Simulation summary

## orthorhombic CSi3 (space group #59)
r2SCAN results
theoretical energy gap: 0.00 eV

## InAl5N4As2 (space group R3)
LDA results
hole effective mass (harmonic mean over directions): 0.571 m_0

## monoclinic NaTaOCl4 (space group #5)
HSE06+D3(BJ) results
frequency of the lowest Γ-point optical mode (negative values denote imaginary frequencies): 13.94 cm⁻¹

## NaBa4B3N6 (space group Im-3m)
SG4 results
V/N: 17.2 Å^3/atom
observed: volume 17.72 Å³/atom (diffraction)

## PtFe3 (space group R-3m)
PET-OMat-S (machine-learned potential) results
frequency of the lowest Γ-point optical mode (negative values denote imaginary frequencies): 65.23 cm⁻¹

## monoclinic In2GaAlP4 (space group #6), -2% axial strain in the [010] direction
PBEsol results
strain energy: 3.034 meV per atom
σ_uniaxial (tensile > 0): -2.150 GPa

## orthorhombic Sc2InN3 (space group #71), (010)-plane biaxial strain: +1.6%
r2SCAN results
frequency of the lowest Γ-point optical mode (negative values denote imaginary frequencies): 127.7 cm⁻¹
average κ_L at 300 K: 12.61 W m-1 K-1
mean phonon thermal conductivity κ_ph at 300 K, excluding phonon-isotope scattering: 12.62 W m-1 K-1

## hexagonal LaPdSi (space group #187), -2.4% axial strain in the [1-100] direction
PBEsol results
frequency of the lowest Γ-point optical mode (negative values denote imaginary frequencies): 87.63 cm⁻¹

## monoclinic In2PbGeI4Br2 (space group #8)
vdW-DF3-opt1 results
V/N: 36.2 Å^3/atom

## cubic BaFeO3 (space group Pm-3m), +2.4% biaxial strain in the (111) plane
HISS results
mean density of states in a window of roughly ±0.2 eV centred on E_F: 0.092 states/eV per atom
spin polarisation of the electronic states near the Fermi level: 100 %
highest spin moment of any atom: 3.908 μ_B
strain energy: 15.60 meV per atom
mean in-plane normal stress in the tension-positive convention: 8.135 GPa

## hexagonal BaAlBO3F2 (space group #176)
HSE06 results
remark: doubtful: it includes the strain energy of another functional's geometry
formation energy from the elements: -3.31 eV/atom

## GaSiSb (space group P-3m1), on the lattice of GaGeSb
HSE06 results
remark: without LO-TO splitting
highest-frequency Γ mode without LO–TO splitting: 396 cm⁻¹

## tetragonal zinc silicon nitride (space group #122)
LDA results
theoretical energy gap: 3.31 eV

## monoclinic HfZrS4 (space group #10)
PET-MAD-S 1.6+D3(BJ) (machine-learned potential) results
V/N: 22.5 Å^3/atom

## ZrPdAgSn (space group F-43m)
MS2 results
theoretical energy gap: 0.00 eV

## CdI2-type nickel dioxide, +1.5% axial strain in the [1-100] direction
r2SCAN+D3(BJ) results
strain energy: 2.281 meV per atom
σ_uniaxial (tensile > 0): 5.242 GPa

## tetragonal MgY2Cu (space group #123), constrained to the MgY2Ag lattice
PBEsol results
phonon-limited in-plane resistivity ρ_ab at 300 K: 56.58 uOhm cm
c-axis resistivity due to electron-phonon scattering at 300 K: 88.37 uOhm cm
total EPC strength λ: 0.604
electron mean free path at 300 K: 2.524 nm

## monoclinic CaPbGa2O5 (space group #8)
r2SCAN results
ε_s: 31.1

## monoclinic Sc3In3Al2N8 (space group #10)
r2SCAN+D3(BJ) results
CBM effective mass: 0.86 m_0

## otavite (cadmium carbonate) (space group #167), pressure: 6 GPa
HSE06 results
theoretical energy gap: 4.75 eV

## rhombohedral Li3MoO3F3 (space group #146)
r2SCAN+D3(BJ)-ATM results
V/N: 10.0 Å^3/atom

## MgScAuPt (space group P4mm)
PBEsol results
Debye temperature from elastic constants: 243.1 K

## Mg4Rh4PbSi3 (space group I4mm)
r2SCAN+SOC results
V/N: 17.3 Å^3/atom

## orthorhombic MoCo2 (space group #71), (001)-plane biaxial strain: +1%
r2SCAN results
V/N: 12.5 Å^3/atom